DFT results

PbZrO$_3$ (R$\bar{3}$c, no. 167) / G0W0+BSE / 589 nm refractive index with excitonic contributions included 2.711; vs experiment: PbZrO3 (Pbam): refractive index = 2.2 (at 589 nm, greatest principal value)
MgAl$_2$SnO$_6$ (R3, no. 146), +1.5% biaxial strain in the (0001) plane / HSE06+BSE / 589 nm refractive index with excitonic contributions included 1.925
ZnAlNO (Pmc21) / HSE06+BSE / 589 nm refractive index with excitonic contributions included 2.131
GaAl3N4 (P-4m2), -2.4% biaxial strain in the (001) plane / HSE06+BSE / 589 nm refractive index with excitonic contributions included 2.247
ordered Mg$_{0.5}$Zn$_{0.5}$S (P3m1, no. 156) / HSE06+BSE / 589 nm refractive index with excitonic contributions included 2.398
Mg$_2$SnGeN$_4$ (Pc, no. 7) / HSE06+BSE / 589 nm refractive index with excitonic contributions included 2.421
ZrSn$_3$O$_8$ (I$\bar{4}$2m, no. 121) / HSE06+BSE (remark: doubtful: differences from other cells or methods may come from unequal k-meshes, smearings or other settings) / 589 nm refractive index with excitonic contributions included 2.253
La3InCu4O8 (R-3m) / HSE06+BSE / 589 nm refractive index with excitonic contributions included 2.350
Al$_2$GaInN$_4$ (No. 111) / HSE06+BSE / 589 nm refractive index with excitonic contributions included 2.432
Sr2GeO4 (I4/mmm) / HSE06+BSE / 589 nm refractive index with excitonic contributions included 1.982
ilmenite-type ZnSiO3 (R-3), at 10 GPa / HSE06+BSE / 589 nm refractive index with excitonic contributions included 1.894; vs experiment: ZnSiO3 (amorphous) at ambient pressure: refractive index = 1.65 (at 589 nm)
Cs3F2I (P-3m1) / HSE06+BSE / 589 nm refractive index with excitonic contributions included 1.800
MgTe (F$\bar{4}$3m, no. 216), -1% biaxial strain in the (111) plane / HSE06+BSE / 589 nm refractive index with excitonic contributions included 2.752
InAl$_2$N$_3$ (P$\bar{3}$m1, no. 164), +1.6% uniaxial strain along [11-20], other dimensions held / HSE06+BSE / 589 nm refractive index with excitonic contributions included 2.530
CaAl2O4 (P21/m), +2.4% uniaxial strain along [100] / HSE06+BSE / 589 nm refractive index with excitonic contributions included 1.850; vs experiment: unstrained CaAl2O4 (P21/c): refractive index = 1.643 (at 589 nm)
YInGe$_2$O$_7$ (C2, no. 5), +1% biaxial strain in the (001) plane / HSE06+BSE / 589 nm refractive index with excitonic contributions included 1.953
Cs$_2$CaCl$_2$I$_2$ (I4/mmm, no. 139), +3% uniaxial strain along [100] / HSE06+BSE / 589 nm refractive index with excitonic contributions included 1.918
Ba$_2$LaSbO$_6$ (Fm$\bar{3}$m, no. 225) / HSE06+BSE / 589 nm refractive index with excitonic contributions included 2.074
phenacite-type Ge$_3$N$_4$ / HSE06+BSE / 589 nm refractive index with excitonic contributions included 2.214; vs experiment: Ge3N4 (Fd-3m): refractive index = 2.4 (Brillouin scattering combined with laser ultrasonics)
CuAlSiSe4 (I-4) / HSE06+BSE / 589 nm refractive index with excitonic contributions included 2.940
rock-salt ZnO (Fm$\bar{3}$m, no. 225), -1% uniaxial strain along [111] / HSE06+BSE / 589 nm refractive index with excitonic contributions included 2.208; vs experiment: unstrained ZnO (zincite, P63mc): refractive index = 2.013 (at 589 nm)
ordered Mg$_{0.75}$Zn$_{0.25}$O (C2/m, no. 12), +1.6% biaxial strain in the (010) plane / HSE06+BSE / 589 nm refractive index with excitonic contributions included 1.925
zinc-blende MgSe (F$\bar{4}$3m, no. 216), +1.2% biaxial strain in the (001) plane / HSE06+BSE / 589 nm refractive index with excitonic contributions included 2.441; vs experiment: unstrained MgSe (phase not stated): refractive index = 2.42 (at 589 nm)
LiNbO3-type ZnGeO$_3$ / HSE06+BSE / 589 nm refractive index with excitonic contributions included 2.055
ordered Ba$_{0.5}$Sr$_{0.5}$HfO$_{3}$ (No. 146), [0001]–[11$\bar{2}$0] shear strain: +1.5% / HSE06+BSE / 589 nm refractive index with excitonic contributions included 2.029
AlSnO3 (P-31m) / HSE06+BSE / 589 nm refractive index with excitonic contributions included 2.086
ordered CaS$_{0.5}$Se$_{0.5}$ (R$\bar{3}$m, no. 166), -0.75% uniaxial strain along [0001] / HSE06+BSE / 589 nm refractive index with excitonic contributions included 2.491
MgCdS2 (R3m), +1% uniaxial strain along [0001] / G0W0+BSE / 589 nm refractive index with excitonic contributions included 2.326
Li$_3$As (Fm$\bar{3}$m, no. 225) / HSE06+BSE / 589 nm refractive index with excitonic contributions included 3.417; vs experiment: Li3As (P63/mmc): refractive index = 2.28 (at 589 nm)
LiBSiS$_4$ (I$\bar{4}$, no. 82) / HSE06+BSE / 589 nm refractive index with excitonic contributions included 2.524
perovskite YGaO$_3$ / HSE06+BSE / 589 nm refractive index with excitonic contributions included 2.120
Li4OBr2 (I4/mmm) / HSE06+BSE / 589 nm refractive index with excitonic contributions included 2.020